| Compound | Symmetry | Case | experiment | Theory | Remark | Result |
|---|---|---|---|---|---|---|
| In₂O₅Sr₂ | I4̄2m, tetragonal | lattice parameters set to Ba₂In₂O₅ values | - | HSE06 | - | calculated smallest direct gap 2.915 eV |
| Be₄Se₂Te₃Zn | I4̄m2, tetragonal | - | - | HSE06 | - | calculated smallest direct gap 2.435 eV |
| AsBGa₃P₃ | Amm2, orthorhombic | lattice parameters set to Ga₃BP₃Sb values | - | HSE06 | - | calculated smallest direct gap 1.552 eV |
| BMg₃N₃ | P4/mmm, tetragonal | P = 8 GPa | - | HSE06 | - | calculated smallest direct gap 1.530 eV |
| Cu₂HgSe₄Si | I4̄2m, tetragonal | - | - | r²SCAN50 | - | calculated smallest direct gap 3.369 eV |
| Ga2AlNP2 | I-4m2 | +3% uniaxial strain along [001], other dimensions held | - | PBEsol | - | calculated smallest direct gap 0.397 eV |
| LiAlSe2 | I-42d | - | LiAlSe2 (Pna21): band gap = 3.6 eV (powder, optical band gap) | r2SCAN | - | calculated smallest direct gap 3.540 eV |
| AgHS | Aem2, orthorhombic | biaxial ε_∥ = -0.75%, (100) plane | - | SCAN | - | calculated smallest direct gap 2.732 eV |
| O₄S₃Sc₄ | Amm2, orthorhombic | - | - | HSE06 | - | calculated smallest direct gap 2.585 eV; hole mass (harmonic mean over directions) 0.627 m_e |
| ordered Sn₀.₅Ge₀.₅Se₂ | C2, monoclinic | -1% uniaxial strain parallel to [100] | - | r²SCANh | - | calculated smallest direct gap 2.448 eV; energy relative to the unstrained cell 0.124 meV/atom; uniaxial stress, positive in tension -0.138 GPa |
| F₆RaSn | R3̄, rhombohedral | P = 3 GPa | - | r2SCAN | - | calculated smallest direct gap 6.444 eV |
| Au2CdSiTe4 | I-4 | on the lattice of Au2ZnSiTe4 | - | TPSSh | - | calculated smallest direct gap 0.610 eV |
| MgCd7S8 | P3m1 | - | - | HSE06 | - | calculated smallest direct gap 2.431 eV; hole mass (harmonic mean over directions) 0.454 m_e |
| BrI | P2₁/c, monoclinic | P = 2 GPa | - | r²SCAN+D3(BJ) | doubtful: it relaxed to a cell whose proportions differ from the given one's by over 8% | calculated smallest direct gap 1.823 eV |
| MgCd3S3Se | P3m1 | at 4 GPa | - | HSE06 | - | calculated smallest direct gap 2.131 eV |
| RbScS2O8 | P-3m1 | - | - | PBE0-1/3+SOC | - | calculated smallest direct gap 7.968 eV |
| ordered In₀.₅Al₀.₅Sb | P4̄m2, tetragonal | P = 2 GPa | - | LAK | - | calculated smallest direct gap 1.068 eV |
| Ca3SnF2 | Cmcm | -0.8% biaxial strain in the (001) plane | - | PBEsol | - | calculated smallest direct gap 0.977 eV |
| pyroxene-type BiGaO₃ | - | +1.2% uniaxial strain parallel to [001] | - | HSE06 | - | calculated smallest direct gap 3.178 eV |
| AlAsCaO | P6₃mc, hexagonal | - | - | HSE06 | - | calculated smallest direct gap 3.301 eV |
| cinnabar (HgS) | P3₂21, trigonal | +3% biaxial strain in (0001), no Poisson relaxation | unstrained HgS (hexagonal, P3121): band gap = 2.0 eV (300 K) | SOGGA | - | calculated smallest direct gap 1.609 eV |
| ordered Mg₀.₂₅Hg₀.₇₅Te | R3m, rhombohedral | - | - | HSE06 | - | calculated smallest direct gap 0.387 eV |
| Cl₄K₂Pt | P4/mmm, tetragonal | - | - | MS2 | - | calculated smallest direct gap 2.073 eV |
| Ge5Si | I-4m2 | +1.6% biaxial strain in the (001) plane | - | B3PW91 | doubtful: the k-mesh, or the interpolation on it, may be too coarse | calculated smallest direct gap 1.096 eV |
| Al₂Ga₃N₄P | Cm, monoclinic | - | - | LDA | - | calculated smallest direct gap 0.502 eV |
| AlBGaP₃ | Imm2, orthorhombic | - | - | LDA | - | calculated smallest direct gap 0.745 eV |
| Mg2C3 | C2/m | +3% biaxial strain in the (100) plane | - | HISS | - | calculated smallest direct gap 2.979 eV; energy relative to the unstrained cell 7.926 meV/atom; mean in-plane stress, positive in tension 3.703 GPa |
| GaIn₂N₃ | P3̄m1, trigonal | P = 10 GPa | - | LDA | - | calculated smallest direct gap 1.001 eV |
| Ag2Al2STeSe2 | C2 | +1% biaxial strain in the (001) plane | - | HSE06 | - | calculated smallest direct gap 2.278 eV |
| Ag₂BeS₄Si | I4̄, tetragonal | - | - | DD-r²SCANH | - | calculated smallest direct gap 3.988 eV |
| ordered Ga₀.₄Al₀.₆N | Imm2, orthorhombic | P = 10 GPa | Ga0.4Al0.6N (alloy, wurtzite, P63mc): band gap = 4.72 eV (film, 295 K, optical transmission) | HSE06 | - | calculated smallest direct gap 4.666 eV |
| AsGa₃PSb | Imm2, orthorhombic | lattice parameters set to Al₃PAsSb values | - | sX-LDA | - | calculated smallest direct gap 0.639 eV |